We ran GGA-PBEsol on L12 Ni₃Mn and found that its density is 8.912 g/cm³, its mean distance to the nearest neighbour is 2.478 Å, its lattice constant a is 3.505 Å and its mean distance from the Mn site to its 12 nearest neighbours is 2.478 Å. Measurements on Ni3Mn (Pm-3m) find a = 3.59 Å (295 K).
When LiGa (Fd-3m) is calculated with GGA-PBEsol, the density is 4.398 g/cm³, the mean distance to the nearest neighbour is 2.659 Å, the lattice constant a is 6.141 Å and the mean distance from the Ga site to its 8 nearest neighbours is 2.659 Å. Experimentally, it has a = 6.195 Å (NaTl type, 300 K).
We ran GGA-PBEsol on ordered In₀.₅Al₀.₅N (R3̄m, #166) and found that its density is 6.778 g/cm³, its mean distance to the nearest neighbour is 2.139 Å, its lattice constant a is 3.074 Å, its lattice constant c is 15.25 Å and its mean distance from the In site to its 6 nearest neighbours is 2.283 Å.
When PdNiSn₂ (Pmc2₁, #26) is calculated with GGA-PBE, the density is 8.976 g/cm³, the mean distance to the nearest neighbour is 2.611 Å, the lattice constant a is 3.904 Å, the lattice constant b is 6.367 Å, the lattice constant c is 5.992 Å and the mean distance from the Sn site to its 8 nearest neighbours is 2.841 Å.